Task: estimate the DFT (PBEsol) result for rock-salt TbN.
Answer: isotropic shear modulus 129 GPa, isotropic Young's modulus 309 GPa, isotropic Poisson's ratio 0.201, elastic constant C11 364 GPa, elastic constant C12 77.0 GPa and elastic constant C13 77.0 GPa

Task: estimate the B3LYP result for Al2 Mg3 O12 Si3 (Ia-3d).
Answer: isotropic shear modulus 80.4 GPa, isotropic Young's modulus 206 GPa, isotropic Poisson's ratio 0.285, elastic constant C11 274 GPa, elastic constant C12 103 GPa and elastic constant C13 103 GPa
In experiments on it, the shear modulus is 89.6 GPa (pyrope, 298 K, Voigt-Reuss-Hill average), the Poisson's ratio is 0.28 (pyrope garnet), the C11 is 296.2 GPa (garnet, Brillouin scattering) and the C12 is 111.1 GPa (single crystal, Brillouin spectroscopy).

Task: estimate the OFR2 result for AlTi4N3 (P63/mmc).
Answer: isotropic shear modulus 162 GPa, isotropic Young's modulus 387 GPa, isotropic Poisson's ratio 0.198, elastic constant C11 434 GPa, elastic constant C12 111 GPa and elastic constant C13 111 GPa
When AlTi4N3 (P63/mmc) is measured, the shear modulus is 127 GPa (polycrystal, under 1 vol% TiN), the Young's modulus is 310 GPa and the Poisson's ratio is 0.22.

Task: estimate the RPBE result for monticellite (CaMgSiO4) (Pnma).
Answer: isotropic shear modulus 50.5 GPa, isotropic Young's modulus 127 GPa, isotropic Poisson's ratio 0.263, elastic constant C11 132 GPa, elastic constant C12 62.9 GPa and elastic constant C13 46.8 GPa
Experimentally, it has a shear modulus of 55.2 GPa (monticellite (olivine), single crystal, 298 K, isotropic average).

Task: estimate the DFT (LDA) result for rock-salt RbBr (Fm-3m).
Answer: isotropic shear modulus 8.16 GPa, isotropic Young's modulus 21.3 GPa, isotropic Poisson's ratio 0.307, elastic constant C11 46.1 GPa, elastic constant C12 4.6 GPa and elastic constant C13 4.6 GPa
Measurements on RbBr (Fm-3m) find a shear modulus of 6.5 GPa (polycrystal, 298 K), a Young's modulus of 16.71 GPa (NaCl structure, polycrystal, 298 K, Voigt-Reuss-Hill average of single-crystal constants, from single-crystal elastic constants), a Poisson's ratio of 0.29 (polycrystal, 298 K), a C11 of 38.6 GPa (at 4.2 K, on a single crystal) and a C12 of 5 GPa (cubic, single crystal, 300 K).

Q: What does PBE+D3 give for B2 RuAl?
A: The isotropic shear modulus is 117 GPa, the isotropic Young's modulus is 298 GPa, the isotropic Poisson's ratio is 0.275, the elastic constant C11 is 343 GPa, the elastic constant C12 is 160 GPa and the elastic constant C13 is 160 GPa.
When RuAl (Pm-3m) is measured, the shear modulus is 106 GPa (polycrystal, experimental column of Table 8), the Young's modulus is 267 GPa (B2) and the Poisson's ratio is 0.28 (polycrystal, experimental column of Table 8).

Q: What does DFT (LDA) give for rock-salt NaBr (Fm-3m)?
A: The isotropic shear modulus is 14.3 GPa, the isotropic Young's modulus is 36.3 GPa, the isotropic Poisson's ratio is 0.273, the elastic constant C11 is 57.6 GPa, the elastic constant C12 is 11.1 GPa and the elastic constant C13 is 11.1 GPa.
In the lab, NaBr (Fm-3m) shows a shear modulus of 11.6 GPa, a Young's modulus of 28 GPa (cubic, polycrystal, 293 K), a Poisson's ratio of 0.254 (rock salt, 300 K, Hill average of single-crystal elastic constants, ultrasonic pulse), a C11 of 38.7 GPa (rock-salt, single crystal, 293 K) and a C12 of 10.13 GPa (NaCl type, single crystal, 298 K, adiabatic).

Task: estimate the vdW-DF3-opt2 result for CoBr2 (P-3m1).
Answer: isotropic shear modulus 11.2 GPa, isotropic Young's modulus 29.4 GPa, isotropic Poisson's ratio 0.315, elastic constant C11 58.0 GPa, elastic constant C12 31.4 GPa and elastic constant C13 11.5 GPa

Q: What does r2SCAN+rVV10 give for rock-salt HfC (Fm-3m)?
A: The isotropic shear modulus is 198 GPa, the isotropic Young's modulus is 470 GPa, the isotropic Poisson's ratio is 0.186, the elastic constant C11 is 534 GPa, the elastic constant C12 is 108 GPa and the elastic constant C13 is 108 GPa.
As measured, HfC (Fm-3m) has a shear modulus of 195 GPa (room-temperature experiment of Brown et al. 1966), a Young's modulus of 460 GPa, a Poisson's ratio of 0.18 (cubic), a C11 of 500 GPa and a C12 of 114 GPa (B1 NaCl, 298 K).

Q: What does r2SCAN+D4 give for Zr2InC MAX phase (P63/mmc)?
A: The isotropic shear modulus is 90.1 GPa, the isotropic Young's modulus is 219 GPa, the isotropic Poisson's ratio is 0.216, the elastic constant C11 is 267 GPa, the elastic constant C12 is 66.9 GPa and the elastic constant C13 is 63.5 GPa.

Q: What does vdW-DF-cx give for Cr2GaC (P63/mmc)?
A: The isotropic shear modulus is 125 GPa, the isotropic Young's modulus is 307 GPa, the isotropic Poisson's ratio is 0.225, the elastic constant C11 is 333 GPa, the elastic constant C12 is 81.4 GPa and the elastic constant C13 is 127 GPa.

Task: estimate the revPBE+D3 result for chalcopyrite CuGaTe2.
Answer: isotropic shear modulus 25.2 GPa, isotropic Young's modulus 66.0 GPa, isotropic Poisson's ratio 0.307, elastic constant C11 78.1 GPa, elastic constant C12 47.0 GPa and elastic constant C13 46.6 GPa
In the lab, it shows a Young's modulus of 60.4 GPa (chalcopyrite, ultrasound).